Compound; Space group; System; Functional; Remark; Result; experiment
NiAs2; Fm-3m; +0.5% uniaxial strain along [110]; GGA-PBE; -; volume 17 Å³ per atom; unstrained NiAs2 (Pnnm): volume = 16.29 Å³/atom (diffraction)
N2 Pb1 Si1; P3m1; (0001) in-plane biaxial strain of +0.5%; r2SCAN+rVV10; -; "hole mass (harmonic mean over directions) 0.469 m_e; energy relative to the unstrained cell 0.849 meV/atom; mean in-plane stress, positive in tension 1.777 GPa"; -
ordered Ba0.5Sr0.5HfO3; P4/mmm; under 2.5 GPa; GGA-PBE; -; volume 14 Å³ per atom; -
Zn2SSe; P3m1; -; HSE; -; calculated band gap 2.7 eV; -
CaSnCuO3; P4mm; -; rev-vdW-DF2; -; "density 5.008 g/cm³; mean distance to the nearest neighbour 2.098 Å; lattice constant a 3.923 Å; lattice constant c 11.65 Å; mean distance from the Cu site to its 4 nearest neighbours 1.983 Å"; -
Ta1 W6; I4/mmm; -; EAM (force field); without LO-TO splitting; highest zone-center phonon frequency 194 cm⁻¹; -
CuPt-ordered Ga0.5Al0.5As; -; under uniaxial strain of -1.5% in the [0001] direction; GGA-PBEsol; -; volume 23 Å³ per atom; -
ordered W0.25Mo0.75Se2; Pmm2; +2.4% [100]/[010] shear strain; PBE+D3(BJ); -; "mean distance to the nearest neighbour 2.526 Å; shortest distance from W to its first shell of neighbours 2.527 Å; longest distance from W to its first shell of neighbours 2.534 Å"; -
ordered Hf0.25Ti0.75O2; C2/m; +2.25% [100]/[010] shear strain; CHGNet 0.3.0 (machine-learned potential); -; "energy relative to the unstrained cell 1.549 meV/atom; shear stress 1.994 GPa"; -
Cr1 Cu1 O4 Sr2; P4/mmm; -; GGA-PBE; not the ground state; net magnetic moment 0.5 μB per atom; -
ordered Ni2In1.5Al1.5; P2/m; under uniaxial strain of -2.4% in the [100] direction; MACE-MPA-0 (machine-learned potential); -; "energy relative to the unstrained cell 6.436 meV/atom; uniaxial stress, positive in tension -5.604 GPa"; -
B20 NiSi; P213; -; GGA-PBEsol; -; density of states within about 0.2 eV of the Fermi level 0.343 states/eV per atom; -